First-principles data

r²SCAN predicts that Ba2BiRhO6 in Fm-3m has a formation energy of -1.86 eV per atom. r²SCAN predicts that Y2Ru3Al in P63/mmc has a formation energy of -0.47 eV per atom. r²SCAN predicts that MnPt5Cu4 in Pmma has a formation energy of -0.26 eV per atom. r²SCAN predicts that Al<sub>5</sub>BaCuIr in Imm2 has a formation energy of -0.53 eV per atom. r²SCAN predicts that Au<sub>3</sub>La<sub>2</sub>NiSn<sub>4</sub> in P-4m2 has a formation energy of -0.61 eV per atom. r²SCAN predicts that Al<sub>4</sub>LaPd<sub>2</sub> in Pnma has a formation energy of -0.81 eV per atom. r²SCAN predicts that CHfRu<sub>3</sub> in Pm-3m has a formation energy of -0.40 eV per atom. r²SCAN predicts that PdAu5Bi4 in I4 has a formation energy of -0.03 eV per atom. r²SCAN gives Ba<sub>3</sub>Co<sub>2</sub>Sn<sub>7</sub> in Cmmm a formation energy of -0.35 eV per atom. r2SCAN+rVV10 predicts that Li<sub>2</sub>Rb<sub>2</sub>Se<sub>4</sub>Th in C2/m has a formation energy of -1.71 eV per atom. r²SCAN predicts that MnPaSe<sub>3</sub> in Cmcm has a formation energy of -1.36 eV per atom. r²SCAN gives Ni5Zn4 in I4/mmm a formation energy of -0.15 eV per atom. r²SCAN predicts that Sr3ZnRu2O9 in P21/c has a formation energy of -2.14 eV per atom. r²SCAN gives Pd2AuTe3 in P-3m1 a formation energy of -0.23 eV per atom. r²SCAN gives Ag<sub>6</sub>Ga<sub>8</sub>Mg in R-3 a formation energy of 0.02 eV per atom. r²SCAN predicts that Rh<sub>4</sub>SiZn<sub>3</sub> in R-3m has a formation energy of -0.66 eV per atom. r²SCAN gives Na<sub>2</sub>O<sub>6</sub>SiU in I4<sub>1</sub>/acd a formation energy of -2.84 eV per atom. r2SCAN+rVV10 gives Ag<sub>2</sub>GeIn<sub>2</sub>Se<sub>6</sub> in Cc a formation energy of -0.45 eV per atom. r²SCAN gives AuMnZr<sub>6</sub> in I4/mmm a formation energy of -0.11 eV per atom. r²SCAN gives AuCo<sub>2</sub>Si<sub>4</sub> in R-3m a formation energy of -0.28 eV per atom. r²SCAN predicts that sodium bis(oxalato)borate in Cmcm has a formation energy of -1.52 eV per atom. r²SCAN gives InPtRh in P6<sub>3</sub>/mmc a formation energy of -0.33 eV per atom. r²SCAN gives BaLaMnS4 in Cmcm a formation energy of -1.89 eV per atom. r2SCAN+U gives SnV3O8 in P1 a formation energy of -2.31 eV per atom. r²SCAN predicts that Ni3Cu in Imm2 has a formation energy of 0.06 eV per atom. r²SCAN predicts that Al<sub>2</sub>CCuTi<sub>3</sub> in Fd-3m has a formation energy of -0.64 eV per atom. r²SCAN gives Ag<sub>3</sub>Au<sub>4</sub>Pd<sub>4</sub> in Immm a formation energy of -0.08 eV per atom. In experiments on Al2Fe (P-1), the formation enthalpy is -18.9 kcal/mol (298 K). r²SCAN predicts that Al<sub>2</sub>Fe in Pnma has a formation energy of -0.20 eV per atom. r2SCAN+rVV10 gives Pb2EuI6 in R-3m a formation energy of -1.10 eV per atom. r2SCAN+rVV10 gives C<sub>6</sub>H<sub>5</sub>N<sub>2</sub>O<sub>6</sub>Rb in P2<sub>1</sub>/c a formation energy of -0.47 eV per atom. r²SCAN gives Ni5Pt2GaSi2 in P4/mbm a formation energy of -0.44 eV per atom. When Ba2Si (Pnma) is measured, the formation enthalpy is -107 kJ/mol (powder, Knudsen effusion vapour pressures). r²SCAN gives Ba2Si in Pnma a formation energy of -0.45 eV per atom.